{"formula": "SrHfPd2", "sg": "P4/mmm", "xc": "PBEsol", "lowest optical phonon at the zone centre (negative if imaginary) [cm⁻¹]": 64.95, "resistivity from phonons at 300 K (in the basal plane) [μΩ cm]": 13.54, "resistivity from phonons at 300 K (along c) [μΩ cm]": 19.81, "electron-phonon coupling constant λ": 0.238, "electrons' mean free path at 300 K [nm]": 9.727}
{"formula": "B4 N1 P3", "sg": "Imm2", "case": "+3% biaxial strain in the (010) plane", "xc": "LDA", "volume [Å³/atom]": 14.9}
{"formula": "Ge1 Hf1 O8 Pb2", "sg": "Cmm2", "xc": "PBEsol", "volume [Å³/atom]": 12.4}
{"formula": "Cd3 Hg3 Se1 Te5", "sg": "Pmm2", "xc": "PBE0", "calculated smallest direct gap [eV]": 1.145}
{"formula": "Co2 Ge2 Ni1", "sg": "P3m1", "xc": "HSE06", "formation energy [eV/atom]": 0.13}
{"formula": "B19 VPt", "xc": "optB88-vdW", "density of states within about 0.2 eV of the Fermi level [states/eV per atom]": 1.060, "mean Fermi velocity [10⁵ m/s]": 3.056}
{"formula": "Cd2 Hg2 Se5 Zn1", "sg": "R3m", "case": "+1.2% biaxial strain in the (10-10) plane", "xc": "r2SCAN", "energy relative to the unstrained cell [meV/atom]": 1.835, "mean in-plane stress, positive in tension [GPa]": 0.879}
{"formula": "CaLa3Pd2Zn4", "sg": "C2", "xc": "r2SCAN", "bulk modulus [GPa]": 62}
{"formula": "Ba3 Mn2 O5", "sg": "Immm", "case": "on the lattice of Ba3Cu2O5", "xc": "HSE06", "calculated band gap [eV]": 0.00}
{"formula": "Ge2 S1 Se3 Sn2", "sg": "Pmm2", "xc": "PBEsol", "lowest optical phonon at the zone centre (negative if imaginary) [cm⁻¹]": -64.43}
{"formula": "In2AlGaAs2Sb2", "sg": "Pm", "xc": "r2SCAN", "shortest distance from In to its first shell of neighbours [Å]": 2.648, "longest distance from In to its first shell of neighbours [Å]": 2.796}
{"formula": "dicopper oxide (Cu2O)", "sg": "Pn-3m", "case": "+3% biaxial strain in the (110) plane, other dimensions held", "xc": "PET-OMAD-S+D3(BJ) (machine-learned potential)", "energy relative to the unstrained cell [meV/atom]": 17.92, "mean in-plane stress, positive in tension [GPa]": 7.128}
{"formula": "cobalt monosilicide (CoSi)", "sg": "Pnma", "case": "+2.4% biaxial strain in the (001) plane", "xc": "r2SCAN", "lowest optical phonon at the zone centre (negative if imaginary) [cm⁻¹]": 155.7}
{"formula": "C6 Nb1 Ta3 V2", "sg": "P4mm", "xc": "HSE06", "density of states within about 0.4 eV of the Fermi level [states/eV per atom]": 0.329}
{"formula": "Ga3P2As", "sg": "I-4m2", "xc": "GFN1-xTB (tight binding)", "volume [Å³/atom]": 23.0}
{"formula": "Au3Si", "sg": "Cmmm", "xc": "BEEF-vdW", "remark": "doubtful: it relaxed to a cell whose proportions differ from the given one's by over 8%", "formation energy [eV/atom]": 0.22}
{"formula": "S3 Se1 Sn1 Zr1", "sg": "P3m1", "xc": "r2SCAN+rVV10", "lattice constant a [Å]": 3.708, "lattice constant c [Å]": 11.97, "density [g/cm³]": 4.487, "mean distance to the nearest neighbour [Å]": 2.595}
{"formula": "Ca1 In2 P2", "sg": "R-3m", "measured": "Ca1 In2 P2 (P63/mmc): volume = 24.39 Å³/atom (90 K, diffraction)", "xc": "r2SCAN", "volume [Å³/atom]": 24.9}
{"formula": "CdSc2InN", "sg": "P4/mmm", "xc": "HSE06", "volume [Å³/atom]": 18.3}
{"formula": "Hg4 Mg2 S1 Se5", "sg": "Cm", "case": "-0.75% biaxial strain in the (100) plane", "xc": "SevenNet-l3i5 (machine-learned potential)", "volume [Å³/atom]": 28.7}
{"formula": "GeBiTe2Se", "sg": "C2", "case": "-1% biaxial strain in the (001) plane", "xc": "r2SCAN+D3(BJ)", "lattice constant a [Å]": 7.138, "lattice constant b [Å]": 12.26, "lattice constant c [Å]": 7.303, "density [g/cm³]": 6.400, "mean distance to the nearest neighbour [Å]": 2.577, "shortest distance from Ge to its first shell of neighbours [Å]": 2.374}
{"formula": "2H-SiC", "sg": "P63mc", "case": "+2.4% uniaxial strain along [1-100]", "measured": "unstrained SiC (2H, P63mc): band gap = 3.3 eV (298 K, indirect, approximate)", "xc": "HSE03", "calculated band gap [eV]": 2.95}
{"formula": "C1 N4 Sn2", "sg": "Aea2", "case": "+2.4% uniaxial strain along [001], other dimensions held", "xc": "r2SCAN", "lowest optical phonon at the zone centre (negative if imaginary) [cm⁻¹]": 36.38, "mean electronic relative permittivity": 4.060, "long-wavelength refractive index (mean over directions)": 2.015}
{"formula": "barium tin tetrafluoride (BaSnF4)", "sg": "Amm2", "xc": "HSE06", "calculated band gap [eV]": 4.38}